Computed values

| formula | symmetry | functional | result | experiment |
|---|---|---|---|---|
| AlO(OH) | Cmc21 | r2SCAN+rVV10 | volume 7.9 Å3/atom | volume = 8.16 Å³/atom (diffraction) |
| LiAl(BF4)F3 | #146 | r2SCAN, of the electrons alone, at long wavelengths | refractive index anisotropy (Δn) 0.011; real part of the refractive index 1.304 | - |
| K2Au | Pnma | r2SCAN, for the best-conducting or the mean polarisation | lowest plasmon excitation energy (polarization-averaged or polarized along the best-conducting direction) 2.60 eV | - |
| Hg3As4O12 | P-31m | DFT (r2SCAN) | average electron effective mass 0.23 m₀ | - |
| K2PdBr2F2 | Cm | DFT (r2SCAN) | net magnetization 0.00 μ_B/atom | - |
| Ho2AlSn2 | #127 | a learned potential, at 300 K with vibrations, on a structure that the potential relaxed and DFT didn't | mean atomic volume at T = 300 K from a machine-learned force field with lattice vibrations 24.63 Å3/atom | - |
| NaLi2VO4 | #121 | r2SCAN+rVV10 | mass density 2.86 g/cm³; formation energy ΔEcp relative to the most competing phases 10 meV per atom; E_coh 5.09 eV/atom | - |
| SnBrCl | #62 | rev-vdW-DF2 | mass density 4.58 g/cm³; formation energy ΔEcp relative to the most competing phases -10 meV per atom | - |